Task: estimate the r2SCAN result for the Mn-Fe-Ni compound MnFe2Ni (P4/mmm) (+1.6% biaxial strain in the (001) plane).
Answer: magnetic moment per atom 2.5 Bohr magnetons per atom

Q: What does HISS give for the strontium ruthenium zinc oxide Sr2RuZnO6 (I4/m)?
A: The magnetic moment per atom is 0.2 Bohr magnetons per atom.

Q: What does optB86b-vdW give for PuIn2 (Cmmm) (remark: not the ground state)?
A: The magnetic moment per atom is 0.0 Bohr magnetons per atom.

Measurements on unstrained Co0.75Mn0.25 (alloy, Fm-3m) find a saturation moment per atom of 0.5 μB (magnetisation).
Task: estimate the PBEsol result for the Mn-Co compound MnCo3 (P6_3/mmc) (on the lattice of WCo3) (remark: doubtful).
Answer: magnetic moment per atom 0.0 Bohr magnetons per atom

Q: What does LDA give for the manganese iron magnesium nitride MnFe2MgN (P4/mmm) (+2% biaxial strain in the (001) plane, other dimensions held)?
A: The magnetic moment per atom is 0.7 Bohr magnetons per atom.

Task: estimate the PBEsol result for Cr2TiW2N5 (P3m1) (+2% biaxial strain in the (0001) plane, other dimensions held).
Answer: magnetic moment per atom 0.2 Bohr magnetons per atom

Q: What does r2SCAN give for the iron tin fluoride Fe7Sn7F34 (C2/m) (on the lattice of Fe7Pb7F34)?
A: The magnetic moment per atom is 0.7 Bohr magnetons per atom.

Task: estimate the PBEsol result for Co4 N12 P6 S1 (I-43m) (remark: not the ground state).
Answer: magnetic moment per atom 0.5 Bohr magnetons per atom

Task: estimate the PBEsol+SOC result for gamma-manganese sulfide (P6_3mc) (spins up-up-down-down).
Answer: magnetic moment per atom 0.0 Bohr magnetons per atom

Q: What does r2SCAN give for the Co-Pd-Ni compound Co6PdNi (Pmm2)?
A: The magnetic moment per atom is 1.5 Bohr magnetons per atom.

Task: estimate the r2SCAN result for Br1 Cl5 Cs2 Mn1 (I4mm) (spins up-up-down).
Answer: magnetic moment per atom 0.1 Bohr magnetons per atom

Q: What does r2SCAN give for Ag3CoCu6Al2 (Cm)?
A: The magnetic moment per atom is 0.2 Bohr magnetons per atom.